Relaxed structures from a DFT study of GaSb (F-43m) with S on 1.56% of the Sb sites (2.7×10²⁰ cm⁻³); periodic array of neutral dopants, at the undoped r2SCAN+rVV10 lattice

They can include metastable forms, forms that only their symmetry keeps from distorting, and reference structures, such as a clean host or a free molecule. Many lattices were held, and may come from another functional.

A doped cell (64 Ga, 1 S and 63 Sb atoms), relaxed in r2SCAN on the undoped crystal's lattice:
128
Lattice="0 12.2093 12.2093 12.2093 0 12.2093 12.2093 12.2093 0" pbc="T T T"
Ga 6.104 6.105 -0.001
Sb 1.54 1.498 1.498
Sb 4.58 4.58 1.528
Sb 7.629 7.629 1.528
Sb 10.711 10.669 1.498
Ga -0.002 3.039 3.039
Ga 9.17 12.211 3.039
Ga 6.105 3.052 3.052
Ga 3.051 6.105 3.052
Ga 9.157 6.105 3.052
Ga 6.104 9.158 3.052
Ga 12.207 9.155 3.06
Ga 15.264 12.212 3.06
Sb 4.58 1.528 4.58
Sb 1.526 4.578 4.578
Sb 7.631 4.578 4.578
Sb 4.58 7.629 4.577
Sb 10.681 7.629 4.58
Sb 7.631 10.683 4.578
Sb 13.735 10.683 4.579
Sb 10.685 13.734 4.578
Ga 6.104 -0.001 6.105
Ga 3.051 3.052 6.105
Ga 9.157 3.052 6.105
Ga -0.002 6.118 6.118
Ga 6.105 6.105 6.105
Ga 12.21 6.105 6.105
Ga 9.157 9.158 6.105
Ga 15.261 9.157 6.106
Ga 6.091 12.211 6.118
Ga 12.21 12.209 6.106
Sb 7.629 1.528 7.629
Sb 4.58 4.577 7.629
Sb 10.681 4.58 7.629
Sb 7.632 7.629 7.629
Sb 13.736 7.631 7.631
Sb 10.684 10.683 7.631
Sb 16.787 10.683 7.631
Sb 7.63 13.734 7.633
Sb 13.735 13.735 7.631
Sb 10.685 16.789 7.633
Sb 1.54 7.659 7.659
Sb 4.551 10.669 7.659
Ga 6.104 3.052 9.158
Ga 12.207 3.06 9.155
Ga 9.157 6.105 9.158
Ga 15.261 6.106 9.157
Ga 0.068 9.225 9.225
Ga 6.112 9.155 9.155
Ga 12.21 9.157 9.157
Ga 18.312 9.157 9.157
Ga 2.984 12.141 9.225
Ga 9.159 12.209 9.157
Ga 15.261 12.209 9.157
Ga 21.359 12.212 9.155
Ga 6.091 15.248 9.155
Ga 12.21 15.26 9.157
Ga 9.17 18.327 9.155
Ga 15.264 18.306 9.155
Sb 10.711 1.498 10.669
Sb 7.631 4.578 10.683
Sb 13.735 4.579 10.683
Sb 10.684 7.631 10.683
Sb 16.787 7.631 10.683
Sb 4.551 7.659 10.669
S 1.526 10.683 10.683
Sb 7.632 10.683 10.683
Sb 13.735 10.683 10.683
Sb 19.839 10.683 10.683
Sb 4.551 13.708 10.697
Sb 10.684 13.735 10.683
Sb 16.787 13.735 10.683
Sb 7.631 16.788 10.683
Sb 13.735 16.787 10.683
Sb 10.711 19.868 10.697
Ga 2.984 9.225 12.141
Ga 0.068 12.141 12.141
Ga 9.17 3.039 12.211
Ga 15.264 3.06 12.212
Ga 6.091 6.118 12.211
Ga 12.21 6.106 12.209
Ga 9.159 9.157 12.209
Ga 15.261 9.157 12.209
Ga 21.359 9.155 12.212
Ga 6.112 12.212 12.212
Ga 12.21 12.209 12.209
Ga 18.312 12.209 12.209
Ga 9.157 15.261 12.208
Ga 15.261 15.26 12.209
Ga 12.207 18.306 12.212
Sb 10.685 4.578 13.734
Sb 7.63 7.633 13.734
Sb 13.735 7.631 13.735
Sb 4.551 10.697 13.708
Sb 10.684 10.683 13.735
Sb 16.787 10.683 13.735
Sb 7.632 13.737 13.737
Sb 13.736 13.735 13.735
Sb 19.841 13.734 13.734
Sb 10.681 16.786 13.737
Sb 16.786 16.789 13.734
Sb 13.721 19.868 13.708
Ga 6.091 9.155 15.248
Ga 15.264 18.327 15.248
Ga 12.21 9.157 15.26
Ga 9.157 12.208 15.261
Ga 15.261 12.209 15.26
Ga 12.21 15.261 15.261
Ga 18.315 15.263 15.263
Ga 21.365 18.313 15.263
Sb 10.685 7.633 16.789
Sb 7.631 10.683 16.788
Sb 13.735 10.683 16.787
Sb 10.681 13.737 16.786
Sb 16.786 13.734 16.789
Sb 13.736 16.788 16.788
Sb 19.84 16.788 16.788
Sb 16.786 19.842 16.787
Ga 9.17 9.155 18.327
Ga 15.264 9.155 18.306
Ga 12.207 12.212 18.306
Ga 15.264 15.248 18.327
Ga 21.365 15.263 18.313
Ga 18.315 18.313 18.313
Sb 16.786 16.787 19.842
Sb 19.841 19.842 19.842
Sb 10.711 10.697 19.868
Sb 13.721 13.708 19.868
